First-principles data

With HSE06, we obtain for a phosphorus substitutional on bismuth (P_Bi) in MoBi2O6 in P4_2/mnm (1 in 8) a computed widest band gap in the vicinity of the Fermi level of 1.841 eV and a computed HOMO-LUMO gap of 1.841 eV. Experimentally, undoped MoBi2O6 (orthorhombic gamma (Aurivillius), Pca21) has a band gap of 2.64 eV (powder, UV-visible diffuse reflectance).

Calculations on SiO2 in C2 with r2SCAN yield a computed widest band gap in the vicinity of the Fermi level of 6.549 eV and a computed HOMO-LUMO gap of 6.549 eV. In the lab, SiO2 (phase not stated) shows a band gap of 9.0 eV (300 K).

With r2SCAN, we obtain for a sulfur substitutional on tellurium (S_Te) (site 3 of 5) in ZnCd4Te5 in Cm (1 in 15) a computed widest band gap in the vicinity of the Fermi level of 1.210 eV and a computed HOMO-LUMO gap of 1.210 eV. Measurements on Cd0.8Zn0.2Te (alloy, F-43m) find an optical gap of 1.57 eV (300 K, transmission cut-on energy, optical transmission).

With HSE06, we obtain for As substituting for Te (next to 3 Hg and 1 Zn) in Hg3ZnTe4 in Amm2 (12.5% As) a computed widest band gap in the vicinity of the Fermi level of 0.293 eV and a computed HOMO-LUMO gap of 0.000 eV.

With M06-SX, we obtain for CuK2Rb3Sb2 in R-3m a computed widest band gap in the vicinity of the Fermi level of 1.582 eV and a computed HOMO-LUMO gap of 1.582 eV.

Calculations on a gallium substitutional on silicon (Ga_Si) in Mg2SiO4 in Fddd (1 in 4) with HSE06 yield a computed widest band gap in the vicinity of the Fermi level of 5.042 eV, a computed HOMO-LUMO gap of 0.049 eV, a net spin magnetic moment per cell of 1 μB and a maximum site-projected spin moment of 0.165 μB. As measured, undoped Mg2SiO4 (forsterite, olivine, Pnma) has a band gap of 8.8 eV (approximate).

Calculations on S substituting for Se (site 2 of 4) in GaPSe4 in P-1 (1 in 24) with LDA yield a computed widest band gap in the vicinity of the Fermi level of 0.779 eV and a computed HOMO-LUMO gap of 0.779 eV.

With evGW0@r2SCAN, we obtain for BeP2 in C2/c a computed widest band gap in the vicinity of the Fermi level of 1.591 eV and a computed HOMO-LUMO gap of 1.591 eV.

With HISS, we obtain for an arsenic substitutional on bismuth (As_Bi) in Bi2O2Se in I4/mmm (1 in 18) a computed widest band gap in the vicinity of the Fermi level of 1.822 eV and a computed HOMO-LUMO gap of 1.822 eV.

Calculations on a fluorine substitutional on oxygen (F_O) (site 3 of 3) in Y3PO3 in P-1 (1 in 12) with DD-r2SCANH yield a computed widest band gap in the vicinity of the Fermi level of 1.466 eV, a computed HOMO-LUMO gap of 0.881 eV, a net spin magnetic moment per cell of 1 μB and a maximum site-projected spin moment of 0.128 μB.

Calculations on Tl5Se2I in I4/mcm with LDA yield a computed widest band gap in the vicinity of the Fermi level of 0.524 eV and a computed HOMO-LUMO gap of 0.524 eV.

With PBEsol, we obtain for a gallium substitutional on cobalt (Ga_Co) in PtCoF6 in R-3 (1 in 4) a computed widest band gap in the vicinity of the Fermi level of 0.364 eV and a computed HOMO-LUMO gap of 0.000 eV.

With HSE06, we obtain for a phosphorus substitutional on tellurium (P_Te) (site 3 of 4) in ZnCd5S2Te4 in P1 (1 in 8) a computed widest band gap in the vicinity of the Fermi level of 1.193 eV and a computed HOMO-LUMO gap of 0.000 eV.

With PBEsol, we obtain for a silver substitutional on bismuth (Ag_Bi) in R-phase FeBiO3 (1 in 6) a computed widest band gap in the vicinity of the Fermi level of 0.203 eV and a computed HOMO-LUMO gap of 0.203 eV.

Calculations on a neutral cadmium vacancy (V_Cd) (site 2 of 3) in Zn3Cd3Se5Te in Cm (36-atom cell) with N12 yield a computed widest band gap in the vicinity of the Fermi level of 0.869 eV and a computed HOMO-LUMO gap of 0.000 eV.

With PBEsol, we obtain for Br substituting for S (site 4 of 4) in RbIn5S8 in C2/m (1 in 16) a computed widest band gap in the vicinity of the Fermi level of 1.293 eV and a computed HOMO-LUMO gap of 0.000 eV.